Formula, Space group, Theory, K0 [GPa], experimental value
NaBi4S7, "P-3m1, no. 164", r2SCAN+rVV10, 36, -
CsAgZrS3, P21/m, DFT (r2SCAN), 34, -
Be3AsN, "Pm-3m, no. 221", DFT (r2SCAN), 153, -
Ti13Ta3N16, "Pm-3m, no. 221", DFT (r2SCAN), 303, -
K2ZnZrSeS3, "Cm, no. 8", DFT (r2SCAN), 42, -
Pb8La4V5S22, "P-1, no. 2", r2SCAN+rVV10, 58, -
ordered In0.875Al0.125As, "F-43m, no. 216", r2SCAN+rVV10, 62, -
La3ZnAlSeS6, "P63, no. 173", r2SCAN+rVV10, 62, -
1T-TiTe2, P-3m1, r2SCAN+D4, 28, "bulk modulus 28.6 GPa (1T, CdI2-type trigonal, powder, high-pressure synchrotron XRD)"
KC3ON4H, C2/c, DFT (r2SCAN), 23, -
Sc5Si4N5, "P4/mmm, no. 123", DFT (r2SCAN), 163, -
Sc2Ni12Ge7, "P-6, no. 174", DFT (r2SCAN), 167, -
MgZrTa2O8, "C2/c, no. 15", DFT (r2SCAN), 126, -
Zr2(CN2)N2, "P-3m1, no. 164", DFT (r2SCAN), 170, -
Y4As3Te, "Pm-3m, no. 221", DFT (r2SCAN), 79, -
Zr36O37, "Amm2, no. 38", DFT (r2SCAN), 211, -
HfNi2Si2, "I4/mmm, no. 139", DFT (r2SCAN), 190, -
AuTi4N3, "P63/mmc, no. 194", DFT (r2SCAN), 230, -
LiCu5Mg3Zn4Al4Se16, P1, DFT (r2SCAN), 63, -
Cr3Fe, "P4/mmm, no. 123", DFT (r2SCAN), 121, -
LiNbO3-type zinc metatitanate, "R3c, no. 161", r2SCAN+U, 198, -
Ru4Si7, "R3, no. 146", DFT (r2SCAN), 162, -
CaHf2B6, "P6/mmm, no. 191", DFT (r2SCAN), 200, -
AlIrI2Br4, "P-1, no. 2", r2SCAN+rVV10, 11, -